Within r2SCAN, the (10-17) surface of Mg6Al7 [R-3m] is found to have a γ_surf of 0.82 J m-2.
Within the Boltzmann equation for a metal (on r²SCAN's electron-phonon coupling, with PBEsol's spin-orbit correction), trigonal HfNb₂C₃ [#164] is found to have a r2SCAN electron mean free path at 300 K, including any spin-orbit correction of 4.5 nm, a r2SCAN electron-phonon resistivity at 300 K, SOC-corrected where applicable of 29.16 μΩ-cm, a r2SCAN resistivity of a square wire of width 8 nm at 300 K, including any spin-orbit correction of 42.0 μΩ-cm, a Drude momentum relaxation time of electrons at 300 K in r2SCAN, with any spin-orbit coupling correction included of 6.0 fs, a ratio of the largest to the smallest principal resistivity of 1.13 and a phonon-limited resistivity along the most conductive direction at 300 K of 28.02 μΩ-cm.
trigonal Sc₃AsS₂ [#164] (spin-orbit: if heavy) was studied in r2SCAN, where its ρph(300 K) along the best-conducting direction (r2SCAN, SOC-corrected where applicable) equals 27.86 μΩ-cm, its resistivity anisotropy ρ_max/ρ_min (r2SCAN, with any spin-orbit correction) equals 1.08, its phonon contribution to the resistivity at 77 K from Ziman's formula with the r2SCAN functional and any spin-orbit coupling (SOC) correction equals 3.77 μΩ-cm, its temperature coefficient of the phonon-limited resistivity at 300 K (r2SCAN, with any spin-orbit correction) equals 0.373 % per K, its Drude momentum relaxation time of electrons at 300 K in r2SCAN, with any spin-orbit coupling correction included equals 6.8 fs and its ħω_p (r2SCAN, incl. any SOC correction) equals 5.02 eV.
trigonal MgCd₂O₃ [#164] (temperature: 300, bands: hse06, carriers: holes, doping: 19) was studied in strained cells' stresses (r²SCAN), where its AMSET input longitudinal modulus equals 240 GPa.
orthorhombic RbMoSbO₆ [#46] was studied in AMSET without the carriers' screening of phonons (r²SCAN's bands fitted to HSE06's, with spin-orbit coupling), where its fraction of electron scattering due to polar phonons in the pure crystal at 600 K equals 90 %, its n-type power factor anisotropy at 600 K (AMSET, best-axis peak over worst-axis value at the same doping) equals 8.9, its AMSET power factor at 600 K and optimal electron doping along the most favourable axis equals 2.3 μW/(cm K²), its electrical conductivity at an electron concentration of 10¹⁹ cm⁻³ and 600 K (AMSET) equals 0.00 S/cm and its μn from AMSET at 600 K and 10¹⁹ electrons/cm³ equals 0.0 cm²/Vs.
Within r2SCAN, pyrite-type platinum pernitride is found to have a bulk modulus B of 321 GPa. Experiment gives it a bulk modulus of 354 GPa (X-ray equation of state).
orthorhombic Sr₂CaWO₆ [#59] was studied in HSE06, where its computed direct gap Eg^dir equals 4.34 eV and its computed E_gap with SO coupling equals 4.31 eV. Measurements on Sr2CaWO6 (P21/c) find a band gap of 3.6 eV (powder, diffuse reflectance).
monoclinic Fe₃Co₇ [#12] was studied in r2SCAN, where its ratio of the second-largest to the largest principal plasma energy equals 0.97, its planar-surface αs equals 33 %, its luminous transmittance in daylight (10 nm film) equals 26 %, its plasmonic FOM (−Re ε/Im ε) at 250 nm equals 1.10, its reflectance at 250 nm equals 61 % and its ΔR between polarizations at 250 nm equals 1 points.